| Formula | Symmetry | Case | Method | Calculated energy band gap [eV] | experiment |
|---|---|---|---|---|---|
| rhombohedral Al4C3 | R-3m | +1.5% biaxial strain in the (0001) plane | HSE | 2.19 | unstrained Al4C3 (R-3m): band gap = 2.3 eV (single crystal, optical absorption) |
| purple plague (AuAl2) | Fm-3m | - | AM05+SOC | 0.00 | band gap = 0 eV (a metal, no gap) |
| B20 NiSi | - | [111] axis strained uniaxially by -1.5% | DFT-LDA | 0.00 | unstrained NiSi (Pnma): band gap = 0 eV (metallic, no gap) |
| WO3 | Cmcm | [001]–[100] shear strain: +1.5% | GGA-PBE | 1.34 | unstrained WO3 (P21/c): band gap = 2.68 eV (bulk) |
| ordered SnS1.75Se0.25 | R3m | - | HSE | 1.73 | - |
| cubic LaH3 | - | [110] axis strained uniaxially by +1% | GGA-PBEsol | 0.00 | unstrained LaH3 (Fm-3m): optical gap = 1.87 eV |
| KLaHf2O6 | P4/mmm | - | HSE06@PBE | 5.24 | - |
| Mg2ZnO3 | C2/m | -1% biaxial strain in the (010) plane | GGA-PBEsol | 3.09 | - |